Calculated properties

Q: What does SevenNet-l3i5 (machine-learned potential) give for Ga (space group Cmce) (+3.6% biaxial strain in the (100) plane, other dimensions held) (remark: without LO-TO splitting)?
A: The maximum zone-center phonon frequency (no LO-TO splitting) is 158 cm-1.
Measurements on unstrained Ga (Cmce) find a highest zone-centre phonon of 246 cm⁻¹ (Raman scattering).

Task: estimate the PBE+U result for tetragonal perovskite TiPbO3 (+2% (001) biaxial strain).
Answer: calculated energy gap 2.40 eV

Q: What does DFT-PBE give for Mo7WN8 (space group #156) (-1.5% (0001) biaxial strain)?
A: The lattice strain Δd/d0 of the (0001) planes is 0.922 %.

Task: estimate the GFN1-xTB (tight binding) result for WMoS2Se2 (space group P-6m2) (+1% biaxial strain in the (0001) plane).
Answer: average volume per atom 18.5 Å3/atom